First-principles data

DFT-PBEsol predicts that Sb2WO6 (space group Aea2) (+4.5% biaxial strain in the (010) plane, other dimensions held) has a strain energy E<sub>s</sub> of 21.99 meV/atom and an average in-plane normal stress (+ tensile, − compressive) of 4.229 GPa.

DFT (r2SCAN) predicts that AlGaLi<sub>2</sub>O<sub>4</sub> (space group C2/m, monoclinic) has a volume per atom of 8.4 Å^3/atom.

hybrid DFT (HSE06) gives LaBa<sub>2</sub>SbO<sub>6</sub> (space group R-3, rhombohedral) a calculated lowest direct band-gap energy E<sub>dir</sub> of 5.493 eV.

PET-MAD-S 1.6 (machine-learned potential) gives Hf<sub>2</sub>Ge (space group I4/mcm, tetragonal) (+1.5% biaxial strain parallel to (100)) a strain energy E<sub>s</sub> of 6.276 meV/atom and an average in-plane normal stress (+ tensile, − compressive) of 3.399 GPa.

DFT-PBEsol gives GaIn<sub>2</sub>N<sub>3</sub> (space group P3m1, trigonal) a volume per atom of 14.1 Å^3/atom.

DFT-PBEsol predicts that Fe4AsP (space group P4mm) (-2.4% biaxial strain in the (001) plane) has a lattice constant a of 3.407 Å, a c-axis lattice parameter of 5.807 Å, a D<sub>calc</sub> of 8.111 g/cm3, a ⟨d<sub>NN</sub>⟩ of 2.243 Å, a shortest bond length from Fe to its first coordination sphere of 2.199 Å and a largest Fe–ligand distance in the first coordination shell of 2.741 Å.

SevenNet-l3i5 (machine-learned potential) predicts that Sn<sub>6</sub>CuNi<sub>5</sub> (space group P-3m1, trigonal) has a volume per atom of 17.6 Å^3/atom.

DFT (r2SCAN) predicts that PbSiGe2 (space group P-4m2) (-1.2% uniaxial strain along [100]) (remark: doubtful) has a density of states within about 0.2 eV of the Fermi energy of 0.063 states/eV per atom.

PBE+D3(BJ) predicts that 1T-vanadium(IV) telluride (space group P-3m1, trigonal) has a Drude ħω_p (c-axis component) of 1.986 eV, a direction-averaged resistivity scaling figure of merit (ρ<sub>0λ</sub>) of 20.96 10⁻¹⁶ Ω m², a product of resistivity and electron mean free path in the ab plane of 16.55 10⁻¹⁶ Ω m² and a (ρλ)_c of 44.88 10⁻¹⁶ Ω m².

DFT-PBE gives In2GaAs2Sb (space group P-3m1) an E<sub>form</sub> of 0.00 eV per atom.

As measured, unstrained BiCrO3 (C2/c) has a volume of 11.77 Å³/atom (50 K, diffraction). DFT-PBEsol predicts that bismuth chromite (BiCrO<sub>3</sub>) (space group R32, rhombohedral) (under uniaxial strain of -3% in the [0001] direction) has a volume per atom of 12.5 Å^3/atom.

When unstrained V2O3 (R-3c) is measured, the ordered moment is 1.2 μB (for V). DFT-PBEsol gives rhombohedral divanadium trioxide ((0001) biaxial strain, ε<sub>∥</sub> = +1.5%, ε<sub>⊥</sub> = 0) a largest atomic spin magnetic moment of 1.037 Bohr magnetons, a strain energy E<sub>s</sub> of 6.185 meV/atom and an average in-plane normal stress (+ tensile, − compressive) of 7.355 GPa.

DFT-PBEsol predicts that Al<sub>4</sub>N<sub>2</sub>PAs (space group Pm, monoclinic) has a D<sub>calc</sub> of 3.256 g/cm3, a ⟨d<sub>NN</sub>⟩ of 2.035 Å, a lattice constant a of 5.853 Å, a lattice parameter b of 3.477 Å, a c-axis lattice parameter of 6.061 Å and a β angle of the conventional unit cell of 90.03 degrees.

MACE-MPA-0 (machine-learned potential) gives MgZn2S3 (space group Cm) (Cm order) a volume per atom of 21.2 Å^3/atom.

HSE06@PBE predicts that a freestanding sheet of SnGeSSe (+2% uniaxial strain along the shortest lattice vector, other dimensions fixed) has an EA of 3.44 eV.

DFT-PBE gives Ir<sub>9</sub>NbTaTi (space group P4mm, tetragonal) a density of states within about 0.4 eV of the Fermi energy of 0.494 states/eV per atom.

optB88-vdW gives Al4PAs3 (space group R3m) (on the lattice of Ga4PAs3) a directionally averaged hole effective mass (harmonic mean) of 0.278 m_e.

DFT-PBEsol predicts that Dion–Jacobson layered perovskite Nb<sub>3</sub>Ca<sub>2</sub>CsO<sub>10</sub> (space group P4/mmm, tetragonal) has an electron band mass of 0.44 m_e.

DFT (r2SCAN) gives TiHfSr<sub>2</sub>O<sub>6</sub> (space group Amm2, orthorhombic) (-1.5% biaxial strain parallel to (001)) a lattice constant a of 7.832 Å, a lattice parameter b of 5.638 Å, a c-axis lattice parameter of 5.834 Å, a D<sub>calc</sub> of 6.415 g/cm3, a ⟨d<sub>NN</sub>⟩ of 2.067 Å and a largest Ti–ligand distance in the first coordination shell of 1.896 Å.

MACE-MPA-0+D3(BJ) (machine-learned potential) gives a freestanding sheet of Ge<sub>2</sub>PtS<sub>3</sub>Se<sub>3</sub> (+1% in-plane biaxial strain) a strain energy E<sub>s</sub> of 2.276 meV/atom and an avg. in-plane σ<sub>2D</sub> (tension > 0) of 0.995 N/m.

PET-OMAD-S (machine-learned potential) predicts that TaLi<sub>2</sub>AsO<sub>6</sub> (space group R-3, rhombohedral) has an elastic stiffness constant C<sub>44</sub> of 130.7 GPa, a ν<sub>VRH</sub> of 0.232, a longitudinal wave speed c<sub>L</sub> in a polycrystal of 6.998 km s⁻¹, a polycrystalline shear wave velocity of 4.136 km s⁻¹ and a Debye temperature from elastic constants of 639.4 K.

MACE-MPA-0 (machine-learned potential) gives a freestanding sheet of indium(II) telluride (InTe) (remark: without LO-TO splitting) a maximum zone-center phonon frequency (no LO-TO splitting) of 191 cm⁻¹.

DFT-PBE gives Co<sub>3</sub>La<sub>2</sub>Si<sub>2</sub> (space group P2<sub>1</sub>/c, monoclinic) a net magnetization of 0.07 μB per atom.

GW (G0W0@LDA) predicts that MoWS<sub>3</sub>Te (space group P3m1, trigonal) (+1% biaxial strain parallel to (0001)) has a calculated electronic band gap of 0.87 eV.

DFT-PBEsol predicts that NiPd<sub>2</sub>Mn (space group Pmm2, orthorhombic) has a volume per atom of 13.3 Å^3/atom.

DFT-PBEsol gives Nb3WO8 (space group C2/m) (-1.5% biaxial strain in the (001) plane) a density of states within about 0.4 eV of the Fermi energy of 0.426 states/eV per atom, a strain energy E<sub>s</sub> of 4.554 meV/atom and an average in-plane normal stress (+ tensile, − compressive) of -4.367 GPa.

PBE+D3(BJ) predicts that AsSbSe3 (space group R3m) has an E<sub>form</sub> of -0.19 eV per atom.

DFT-PBEsol predicts that NiWTi<sub>2</sub>Si<sub>4</sub> (space group Pm, monoclinic) (-3% biaxial strain parallel to (100)) has a lattice constant a of 5.145 Å, a lattice parameter b of 3.545 Å, a c-axis lattice parameter of 5.904 Å, a D<sub>calc</sub> of 6.982 g/cm3, a ⟨d<sub>NN</sub>⟩ of 2.402 Å and a shortest bond length from Ni to its first coordination sphere of 2.303 Å.

DFT-PBE predicts that PtNi3Al4 (space group P4/mmm) (+2.4% biaxial strain in the (001) plane, other dimensions held) has a ⟨d<sub>NN</sub>⟩ of 2.574 Å, a shortest bond length from Pt to its first coordination sphere of 2.698 Å and a largest Pt–ligand distance in the first coordination shell of 3.126 Å.

rVV10 predicts that WMoO6 (space group Pm) has a shortest bond length from O to its first coordination sphere of 1.686 Å and a largest O–ligand distance in the first coordination shell of 1.970 Å.

HSE06@PBE gives a freestanding sheet of hafnium zirconate (HfZrO<sub>4</sub>) (uniaxial ΔL/L<sub>0</sub> = +2% along the in-plane direction orthogonal to a shortest lattice vector) a calculated lowest direct band-gap energy E<sub>dir</sub> of 6.646 eV.

Measurements on unstrained SiC (3-layer polytype, F-43m) find a highest zone-centre phonon of 795 cm⁻¹ (Raman). CHGNet 0.3.0 (machine-learned potential) predicts that carborundum (SiC) (space group P6<sub>3</sub>/mmc, hexagonal) (under uniaxial strain of -2% in the [11-20] direction) (remark: without LO-TO splitting) has a maximum zone-center phonon frequency (no LO-TO splitting) of 693 cm⁻¹.